Calculated properties

HSE06@PBE gives the CuPt-ordered Ga₂PAs (11-20) surface (R3m) (thickness t = 11.8 Å) a computed lowest direct band-gap energy E_dir of 2.127 eV. Experimentally, GaP0.5As0.5 (alloy, F-43m) has a smallest direct gap of 2.04 eV (polycrystal, 1e+17 carriers per cm³, 300 K, electroreflectance).
DFT-HSE06 predicts that Rh2O3(II)-type Al₂O₃ has a computed lowest direct band-gap energy E_dir of 7.114 eV. Measurements on Al2O3 (sapphire, R-3c) find a band gap of 9.0 eV.
HSEsol gives a 2D form of BAs (P6₃/mmc) (layer count 3) a computed lowest direct band-gap energy E_dir of 0.380 eV. In experiments on bulk BAs (zinc blende, F-43m), the smallest direct gap is 4.12 eV (300 K, spectroscopic ellipsometry).
DFT-PBE predicts that the (11-20) surface of CaZrNP (R3m) (3.5 Å film) has a computed lowest direct band-gap energy E_dir of 1.796 eV.
DFT-r2SCAN predicts that a 2D form of WMo₂S₆ (Cm) (layer count 2) has a computed lowest direct band-gap energy E_dir of 1.250 eV.
DFT-PBEsol gives the (010) surface of SnGeSiN4 (P21/m) (7.8 Å film) a computed lowest direct band-gap energy E_dir of 0.292 eV.
DFT-PBEsol predicts that NaBiS₂ (Fdd2) has a computed lowest direct band-gap energy E_dir of 0.957 eV. When NaBiS2 (alloy, Fm-3m) is measured, the band gap is 1.4 eV (nanostructure, optical absorption).
HSE06@PBE gives the chalcopyrite BeSnP₂ (110) surface (thickness t = 5.7 Å) a computed lowest direct band-gap energy E_dir of 1.009 eV.
PBE0@PBE predicts that alpha-GeTe has a computed lowest direct band-gap energy E_dir of 1.212 eV.
revTPSS predicts that a sheet of In3Ga3Se4Te2 (Cm) (2 layers) has a computed lowest direct band-gap energy E_dir of 1.275 eV.
DFT-r2SCAN predicts that the (010) surface of CdHg2Zn2Te5 (Imm2) (8.9 Å film) has a computed lowest direct band-gap energy E_dir of 1.218 eV.
DFT-PBEsol predicts that the hexagonal CdSe (10-10) surface (thickness t = 11.2 Å) has a computed lowest direct band-gap energy E_dir of 1.109 eV. Measurements on bulk CdSe (P63mc) find a band gap of 1.7 eV (300 K).
DFT-HSE06 predicts that β-InSe (P6₃/mmc) has a computed lowest direct band-gap energy E_dir of 1.082 eV. Experiment gives it a band gap of 1.27 eV (300 K, optical absorption).
DFT-HSE06 predicts that the Sn₂SSe (100) surface (Pmn2₁) (thickness t = 6.2 Å) has a computed lowest direct band-gap energy E_dir of 1.382 eV.
DFT-PBE predicts that the zinc-blende BP (110) surface (F-43m) (thickness t = 6.4 Å) has a computed lowest direct band-gap energy E_dir of 1.529 eV. Experiment gives BP (F-43m) a smallest direct gap of 4.25 eV (film, photo- and electroreflectance).
DFT (LDA) predicts that ScGaO₃ (C2/m) has a computed lowest direct band-gap energy E_dir of 3.352 eV.